Computed values

Q: What does DFT-r2SCAN give for an orthorhombic Hf3Cr2Ga6(100) slab (Pmmn, no. 59)?
A: The surface energy σ is 1.7 J/m2.

Task: estimate the r2SCAN+rVV10 result for tetragonal Hf2ZrGeO8 (I-42m, no. 121).
Answer: ΔE_f -3.4 eV per atom

Q: What does PBEsol+DMFT at 600 K, paramagnetic give for KFeF4 (Cmcm)?
A: The largest DMFT instantaneous local moment m_inst along the spin quantisation axis is 4.82 Bohr magnetons, the largest long-time local moment (z component, paramagnetic DMFT) is 4.80 Bohr magnetons and the DMFT band gap in the paramagnetic phase is 5.3 eV.

Task: estimate the DFT-HSE06 result for LaIn3S6 (P21/m).
Answer: calculated smallest direct gap 1.97 eV and calculated band-gap energy (incl. SOC) 1.92 eV

Task: estimate the PBEsol+DMFT at 600 K, paramagnetic result for cubic Rb2LiFeF6 (Fm-3m, no. 225) (double counting: following, bands: pbesol, kelvin: 600).
Answer: largest long-time local moment (z component, paramagnetic DMFT) 4.82 Bohr magnetons and largest DMFT instantaneous local moment m_inst along the spin quantisation axis 4.83 Bohr magnetons

Task: estimate the r2SCAN+U result for Ti2VO4 (C2221).
Answer: max. atomic moment 2.10 Bohr magnetons and μ_0M 0.00 T

Task: estimate the DFT-r2SCAN result for hexagonal YGaO3 (P63cm).
Answer: density ρ 5.58 g/cm^3, energy relative to competing phases 38 meV atom⁻¹ and atomization energy per atom 6.09 eV per atom

Task: estimate the DFT-HSE06 result for Cd2ZnS3 (Cmc21).
Answer: calculated smallest direct gap 2.50 eV and calculated band-gap energy (incl. SOC) 2.48 eV

Task: estimate the DFT-r2SCAN result for monoclinic ZrWO4 (P2/c, no. 13).
Answer: density ρ 7.79 g/cm^3, energy relative to competing phases 209 meV atom⁻¹ and atomization energy per atom 6.87 eV per atom

Q: What does DFT-r2SCAN give for an orthorhombic LiSi2P3(110) slab (Cmc2_1, no. 36)?
A: The surface energy σ is 0.7 J/m2.

Q: What does DFT-r2SCAN give for MnCoCuGe2 (P3m1)?
A: The shear modulus is 64 GPa and the Young's modulus E is 164 GPa.

Task: estimate the DFT-r2SCAN result for orthorhombic Mn6FeCo5 (Immm, no. 71).
Answer: max. atomic moment 3.18 Bohr magnetons, μ_0M 1.89 T and magnitude of the spin polarisation of the Fermi-level density of states 88 %

Q: What does r2SCAN+rVV10 give for monoclinic In2AlAsS3 (Cm, no. 8)?
A: The density ρ is 3.89 g/cm^3, the energy relative to competing phases is 113 meV atom⁻¹ and the atomization energy per atom is 3.76 eV per atom.

Task: estimate the DFT-r2SCAN result for orthorhombic BaSr2O3 (Fddd, no. 70).
Answer: shear modulus 49 GPa and Young's modulus E 124 GPa

Q: What does DFT-r2SCAN give for an orthorhombic TiNiSi(013) slab (nonmagnetic calculation)?
A: The work function is 4.4 eV.

Q: What does DFT-r2SCAN give for the (112) surface of Fe8Co2Cu (C2/m)?
A: The work function is 4.8 eV.

Q: What does DFT-r2SCAN give for orthorhombic YNiH3 (Cmcm, no. 63)?
A: The density ρ is 5.38 g/cm^3, the energy relative to competing phases is 5 meV atom⁻¹, the atomization energy per atom is 3.72 eV per atom and the total density of states (TDOS) at E_F is 0.18 per eV per atom.

Q: What does DFT-r2SCAN give for hcp Fe (P63/mmc) (no spin)?
A: The average volume per atom is 10 A^3/atom.
Experiment gives Fe (Im-3m) a volume of 11.76 Å³/atom (298 K, diffraction).

Task: estimate the DFT-r2SCAN result for a monoclinic Ag3NiF6(10-2) slab (P2_1/c, no. 14).
Answer: work function 6.2 eV

Task: estimate the DFT-r2SCAN result for tetragonal CaH2 (P4_2/mnm, no. 136) (nonmagnetic calculation).
Answer: average volume per atom 16 A^3/atom
When CaH2 (Pnma) is measured, the volume is 11.98 Å³/atom (diffraction).

Q: What does DFT-HSE06 give for orthorhombic NaP5 (Pnma, no. 62)?
A: The calculated smallest direct gap is 2.08 eV.

Q: What does DFT-r2SCAN give for hexagonal La2In (P-6m2, no. 187)?
A: The max. atomic moment is 0.34 Bohr magnetons, the μ_0M is 0.00 T, the magnitude of the spin polarisation of the Fermi-level density of states is 0.00 % and the ferromagnetic stabilization energy relative to the lowest competing magnetic order is -9 meV per magnetic atom.

Q: What does revTPSS give for tetragonal YIn2Pb (P4/mmm, no. 123)?
A: The ΔE_f is -0.4 eV per atom.

Q: What does DFT-r2SCAN give for an orthorhombic Cu3Ge(011) slab?
A: The work function is 4.6 eV.
When Cu3Ge (Pmmn) is measured, the work function is 4.47 eV (epitaxial film on sapphire, average value, Kelvin probe force microscopy).

Task: estimate the DFT-r2SCAN result for Sc4Mn4Si7 (I4/mmm) (no spin).
Answer: calculated E_g 0.0 eV

Task: estimate the r2SCAN+rVV10 result for tetragonal Cd4ZnTe5 (I-4, no. 82).
Answer: density ρ 5.77 g/cm^3, energy relative to competing phases 3 meV atom⁻¹ and atomization energy per atom 2.47 eV per atom

Q: What does DFT-r2SCAN give for an orthorhombic NdFeRu(001) slab (Imma, no. 74)?
A: The work function is 3.1 eV.

Task: estimate the DFT-PBEsol result for CoIn2 (Fddd).
Answer: average volume per atom 18 A^3/atom
In experiments on it, the volume is 18.46 Å³/atom (diffraction).

Q: What does r2SCAN+U give for an orthorhombic Ba4FeNbO8(100) slab (Cmmm, no. 65)?
A: The IP is 3.0 eV.

Task: estimate the DFT-r2SCAN result for cubic Co2WAl (Fm-3m, no. 225).
Answer: average volume per atom 13 A^3/atom

Q: What does r2SCAN+U give for Li8Fe4O11 (P1)?
A: The density ρ is 3.58 g/cm^3 and the energy relative to competing phases is 31 meV atom⁻¹.

Q: What does DFT-HSE06 give for monoclinic Y3ONS2 (C2/m, no. 12)?
A: The calculated smallest direct gap is 3.35 eV.